Simulation summary

compound	space group	system	measured	functional	remark	result
Ba3HfSn2O9	P4/mmm	-	-	MACE-MPA-0 (machine-learned potential)	-	modulus of rigidity (Hill average) 86.95 GPa; E_VRH 216.4 GPa; ν_VRH 0.244; longitudinal wave speed cL in a polycrystal 5.930 km/s; polycrystalline transverse sound velocity 3.449 km/s; Debye temperature (elastic) 464.9 K
titanium orthosilicate	C2, monoclinic	biaxially strained by +1% in the (100) plane	-	MACE-MPA-0 (machine-learned potential)	-	strain energy per atom 1.758 meV/atom; average of the two in-plane principal stresses (tension taken as positive) 0.280 GPa
AlGeSiO6	P2, monoclinic	-	-	LAK	-	D(E) averaged from about 0.2 eV below to about 0.2 eV above EF 0.742 states/eV per atom
Pb3Zn3S2Se4	P4mm, tetragonal	-	-	WC	-	volume 23.5 Å^3/atom
SnSiO4	P63mc	on the lattice of GeSiO4	-	LDA+U	doubtful: this method may have relaxed the cell to another structure than the given one	directional harmonic mean hole mass ⟨1/mh*⟩⁻¹ 3.572 mₑ
rock-salt RbH	Fm-3m	-	volume = 27.50 Å³/atom (diffraction)	PET-MAD-S 1.6 (machine-learned potential)	-	volume 26.7 Å^3/atom
BaAu2PbO4	C2/m, monoclinic	biaxially strained by +0.75% in the (001) plane	-	DFT (PBE)	-	length of lattice vector a 12.52 Å; length of lattice vector b 3.834 Å; c-axis lattice parameter 6.920 Å; crystal density 8.177 g/cm3; ⟨dNN⟩ 2.108 Å; smallest first-neighbour distance of barium 2.652 Å
SiNiGe	P63/mmc	-	-	DFT-LDA	-	enthalpy of formation 0.37 eV per atom
B20 manganese monosilicide	-	biaxially strained by -0.5% in the (001) plane	unstrained MnSi (cubic B20, P213): saturation moment per atom = 0.2 μB (single crystal, SQUID magnetometry)	vdW-DF-cx	-	net magnetization 0.47 μ_B/atom
SrSnS3	P63/mmc	-	-	DFT (PBE)	-	volume 25.5 Å^3/atom
BaSrTiNbO6	F-43m	-	-	SevenNet-0 (machine-learned potential)	without LO-TO splitting	maximum zone-center phonon frequency (no LO-TO splitting) 644 cm⁻¹
LuY2Ni3Sb3	P3m1, trigonal	-	-	DFT (PBE)	doubtful: the gap is so narrow that the bands may be inverted	conduction-band effective mass 0.75 mₑ
CoNi2Cu3	Pmmm, orthorhombic	-	-	DFT (PBE)	-	D(E) averaged from about 0.2 eV below to about 0.2 eV above EF 0.808 states/eV per atom; electron spin polarization in an energy window around EF -54.71 %; maximum site-projected spin moment 1.739 Bohr magnetons
KAuMnS2	I-4m2, tetragonal	-	-	PET-OMat-S (machine-learned potential)	not the ground state	lowest zone-centre optic mode frequency (negative when imaginary) -50.06 cm⁻¹
CuPt-ordered In0.5Ga0.5As	R3m, rhombohedral	biaxially strained by +1.5% in the (0001) plane	-	PBE+D3(BJ)	-	strain energy per atom 4.426 meV/atom; average of the two in-plane principal stresses (tension taken as positive) 1.782 GPa
MnFe3	C2/m, monoclinic	+0.75% uniaxial deformation along [100]	-	DFT-LDA	-	volume 9.8 Å^3/atom